Calculated properties

AuSbS$_{2}$ [C2/m] / PET-MAD-S 1.6 (machine-learned potential) / mean atomic volume 21.5 Å^3/atom
AlB2-type VB$_{2}$, external pressure of 16 GPa / DFT (PBEsol) / mean atomic volume 7.3 Å^3/atom [experiment: VB2 (P6/mmm) at ambient pressure: volume = 7.82 Å³/atom (diffraction)]
ordered Ge$_{1.5}$Si$_{1.5}$N$_{4}$ [P31c] / DFT (PBEsol) / mean atomic volume 11.4 Å^3/atom
tetragonal WSi$_{2}$, -2% uniaxial deformation along [001] / PET-OMat-S (machine-learned potential) / mean atomic volume 13.5 Å^3/atom [experiment: unstrained WSi2 (I4/mmm): volume = 13.48 Å³/atom (diffraction)]
HfWN [P31m], biaxially strained by +0.8% in the (11$\bar{2}$0) plane / DFT-LDA / mean atomic volume 13.2 Å^3/atom
ZrTa$_{2}$WC$_{4}$ [Cmmm], biaxially strained by +1% in the (010) plane / PET-OMat-S (machine-learned potential) / mean atomic volume 11.6 Å^3/atom
Cs$_{2}$SeBr$_{6}$ [Fm$\bar{3}$m], biaxially strained by -1% in the (001) plane / DFT (PBEsol) / mean atomic volume 33.4 Å^3/atom
K$_{2}$NiF$_{6}$ [Fm$\bar{3}$m] / DFT (PBE) / mean atomic volume 15.7 Å^3/atom